crystal	symmetry	case	lab value	theory	remark	result
BaSi (barium monosilicide)	Cmcm	(010) slab	-	DFT-r2SCAN	-	surface energy σ 0.30 J/m2
YNiSi	Pnma	-	-	DFT-r2SCAN	-	magnetic moment 0.00 Bohr magnetons per atom
Gd8Al7SiO24	P-1	-	-	DFT-r2SCAN	the magnetic order is undecided	magnetic moment 0.00 Bohr magnetons per atom
KSmSe2	R-3m	-	-	DFT-HSE06	4f levels left out	computed band-gap energy 2.64 eV
La5N4F	Immm	-	-	DFT-r2SCAN	-	E_f -1.86 eV per atom
LaWBO6	P2_1	-	-	r²SCAN+U	-	mean atomic volume 12.8 Å³ per atom
Dy4RuTe	Pnma	-	-	DFT-r2SCAN	-	E_f -0.75 eV per atom
TaNb3C4	Cmmm	dilute In impurity	-	DFT-r2SCAN	-	E_sol(In) 3.58 eV; enthalpy of solution of In at saturation 3.58 eV; In-induced volume change per dopant atom 4.1 Å^3
Sc3Ni6Ge2(110) slab	Im-3m	-	-	the study of adsorption in HSE06+D4 (starting from r²SCAN's structures)	on one of two sides that nearly tie	HSE06-D4 adsorption energy of CH3 -0.54 eV; difference in adsorption energies (H minus CH3) at the HSE06-D4 level -0.99 eV
SiSe (silicon monoselenide)	Cmc2_1	-	-	DFT-HSE06	-	computed band-gap energy 1.02 eV
CuPt-ordered GaAlAs2(11-20) slab	-	-	-	DFT-r2SCAN	-	adsorption energy of intact CH4 (r²SCAN) -0.09 eV
SnGeO4	P-421m	-	-	DFT-HSE06	-	computed band-gap energy 2.99 eV
Bi3SbSe3	P21/m	-	-	DFT-HSE06	-	computed smallest direct band-gap energy E_g,dir 0.76 eV
SrCaTi2O6	Pmc2_1	-	-	DFT-r2SCAN	-	bulk modulus 157 GPa
η2-CuAl(51-1) slab	C2/m	-	-	DFT-PBEsol	-	surface energy σ 1.48 J/m2
CaAs2P(10-1) slab	P-1	-	-	r²SCAN+rVV10	-	work function Φ 4.87 eV
MoGa15Si8Te8	C2	-	-	r²SCAN+rVV10	-	maximum local moment m_max 0.64 μ_B; saturation magnetization 0.00 T; energy of the lowest non-ferromagnetic order relative to the ferromagnetic state -1 meV per magnetic atom
NbMnGe(11-21) slab	P-62m	-	-	DFT-r2SCAN	-	adsorption energy of intact H2 (r²SCAN) -0.63 eV
CrAsO4 (chromium arsenate)	I4_1md	(110) slab	-	r²SCAN+U	-	surface energy σ 1.07 J/m2
ZrVGe(001) slab	I4/mmm	-	-	RPBE	-	DFT (RPBE) adsorption energy for H* -0.42 eV; RPBE-calculated adsorption energy E_ads for OH -1.503 eV; RPBE adsorption energy of H relative to that of OH 1.09 eV
ScSeI	Pmmn	interstitial hydrogen atom (H_i)	-	the study of a defect (r²SCAN+rVV10, against HSE06's band edges)	-	defect formation energy (DFE) with E_F at the center of the band gap, under defect-favoring growth conditions 1.84 eV
hollandite RbV4O8	-	-	-	DFT-r2SCAN	-	density 4.73 g/cm³; energy above the convex hull of competing phases 20 meV atom⁻¹; E_coh 5.85 eV per atom; density of states at the Fermi level 0.46 per eV per atom
Mg3ZnS4	Pmn2_1	neutral sulfur monovacancy (V_S), S-rich	-	DFT-r2SCAN	-	ΔE_f 4.38 eV
Hf5N4	R-3m	dilute Cd solute	-	DFT-r2SCAN	-	E_sol(Cd) 1.60 eV; enthalpy of solution of Cd at saturation 1.60 eV; Cd-induced volume change per dopant atom 2.6 Å^3
Cd2FeSbO6	R3	neutral O vacancy, O-rich	-	r²SCAN+U	-	ΔE_f 3.68 eV
BaPbO2	C2/c	-	-	vdW-DF-cx	with spin-orbit coupling	energy above the convex hull of competing phases 34 meV atom⁻¹
Zr5C4(113) slab	P-1	-	-	DFT-r2SCAN	-	work function Φ 3.32 eV
HfRhSn	P-62m	-	-	DFT-r2SCAN	-	density 11.89 g/cm³; energy above the convex hull of competing phases 17 meV atom⁻¹; E_coh 5.78 eV per atom; density of states at the Fermi level 0.25 per eV per atom
Ag6In	C2/m	-	-	DFT-r2SCAN	-	E_f -0.03 eV per atom
Rb2Ti6O13 (rubidium hexatitanate)	C2/m	-	-	DFT-r2SCAN	-	density 4.05 g/cm³; energy above the convex hull of competing phases -15 meV atom⁻¹; E_coh 6.35 eV per atom
LiNbO3-type lithium tantalate	-	-	volume 10.56 Å³/atom (diffraction)	r²SCAN+rVV10	-	mean atomic volume 10.4 Å³ per atom
GdWO4Br (gadolinium bromotungstate)	P-1	-	-	DFT-r2SCAN	the magnetic order is undecided	maximum local moment m_max 6.87 μ_B; saturation magnetization 0.00 T; energy of the lowest non-ferromagnetic order relative to the ferromagnetic state 0.0 meV per magnetic atom